Computed values

Calculations on Rb4AuHCl2 in P2/m, No. 10 (on the lattice of Cs4AuHCl2) with HSE06 yield a calculated band gap of 3.02 eV.
With HSE06, we obtain for TaTiMoRh in P4mm a calculated band gap of 0.00 eV.
When Ga2Te5 (I4/m) is measured, the smallest direct gap is 1.36 eV (film, optical absorption corrected for scattering). With MGGAC, we obtain for digallium pentatelluride in I4/m, No. 87 (-2.4% biaxial strain in the (001) plane) a calculated band gap of 1.59 eV.
With r2SCAN, we obtain for ZrSi2N4 in R3m, No. 160 (on the lattice of ZrGe2N4) a calculated band gap of 2.15 eV.